Simulation summary

| Crystal | Space group | experiment | Method | Result |
|---|---|---|---|---|
| tetragonal Y3Be2P4N11 | P4bm, no. 100 | - | PBE0 | calculated minimum direct energy gap 4.21 eV; calculated energy gap including spin-orbit interaction 4.17 eV; theoretical density 4.29 g/cm³; energy relative to the most stable decomposition products 76 meV atom⁻¹ |
| sphalerite (zinc monosulfide) | - | band gap 3.7 eV (295 K, optical transmission), density 4.1 g/cm³ (zinc blende, average for mineral) | r2SCANh | calculated minimum direct energy gap 3.37 eV; theoretical density 4.13 g/cm³; energy relative to the most stable decomposition products -620 meV atom⁻¹ |
| monoclinic Ba2WO2N2 | P21/c, no. 14 | - | HSE06 | calculated minimum direct energy gap 4.12 eV; calculated energy gap including spin-orbit interaction 4.09 eV |
| rhombohedral BaLaGaHfO6 | R3, no. 146 | - | HSE06 | calculated minimum direct energy gap 6.23 eV; calculated energy gap including spin-orbit interaction 6.12 eV |
| monoclinic ordered Sr2.5Ca0.5SiO5 | P21, no. 4 | - | HSE06 | calculated minimum direct energy gap 5.58 eV; theoretical density 4.48 g/cm³; energy relative to the most stable decomposition products 23 meV atom⁻¹ |
| monoclinic silicon(IV) sulfide | C2/c, no. 15 | - | HSE06 | calculated minimum direct energy gap 2.99 eV |
| chalcopyrite MgSiP2 | I-42d | band gap 2.34 eV (chalcopyrite, UV-vis-NIR transmittance) | HSE06 | calculated minimum direct energy gap 2.00 eV |
| ilmenite-type zinc metasilicate | R-3, no. 148 | density 5.253 g/cm³ (ilmenite, X-ray density, powder X-ray diffraction) | HSE06 | calculated minimum direct energy gap 6.15 eV; theoretical density 5.24 g/cm³; energy relative to the most stable decomposition products 142 meV atom⁻¹ |
| hexagonal NaHf2TaN4 | P63/mmc, no. 194 | - | r2SCAN | calculated minimum direct energy gap 1.62 eV |
| monoclinic Al4TiO8 | C2/m, no. 12 | - | HSE06 | calculated minimum direct energy gap 4.19 eV |
| Li2ZnSiTe4 | I-4 | - | HSE06 | calculated minimum direct energy gap 2.64 eV; calculated energy gap including spin-orbit interaction 2.12 eV |
| rhombohedral CmZnPO | R-3m, no. 166 | - | HSE06 | calculated minimum direct energy gap 1.90 eV |
| orthorhombic RaSiSe3 | Pnma, no. 62 | - | r2SCAN | calculated minimum direct energy gap 2.61 eV |
| monoclinic CoAlO2(OH)2 | Pm, no. 6 | - | HSE06 | calculated minimum direct energy gap 4.51 eV |
| triclinic PbZn11Te8Se4 | P1, no. 1 | - | HSE06 | calculated minimum direct energy gap 2.19 eV |
| monoclinic Al3O3(BO3) | Pm, no. 6 | - | HSE06 | calculated minimum direct energy gap 6.28 eV |
| triclinic K15N16O16ClF32 | P1, no. 1 | - | r2SCANh | calculated minimum direct energy gap 3.53 eV; theoretical density 2.23 g/cm³; energy relative to the most stable decomposition products 13 meV atom⁻¹ |
| cubic Li3NbS4 | P-43m, no. 215 | - | HSE06 | calculated minimum direct energy gap 4.08 eV |
| trigonal NaAgGeF6 | P321, no. 150 | - | HSE06 | calculated minimum direct energy gap 4.64 eV; calculated energy gap including spin-orbit interaction 4.52 eV; theoretical density 3.87 g/cm³; energy relative to the most stable decomposition products 17 meV atom⁻¹ |
| InGeSe | R-3m | - | HSE06 | calculated minimum direct energy gap 0.69 eV; calculated energy gap including spin-orbit interaction 0.66 eV |
| 2H-molybdenum(IV) selenide | - | smallest direct gap 1.55 eV (single crystal, 300 K, A exciton transition energy, exciton binding not added, piezoreflectance), band gap 1.1 eV (n-type) | HSE06 | calculated minimum direct energy gap 1.80 eV; calculated energy gap including spin-orbit interaction 1.57 eV |
| tetragonal PbZn6In8Se20 | I-4, no. 82 | - | HSE06 | calculated minimum direct energy gap 1.10 eV |
| monoclinic YBiO4 | P2/c, no. 13 | - | HSE06 | calculated minimum direct energy gap 2.22 eV |
| hexagonal LuAu3Sc2O6 | P63/mcm, no. 193 | - | HSE06 | calculated minimum direct energy gap 3.17 eV; calculated energy gap including spin-orbit interaction 2.91 eV |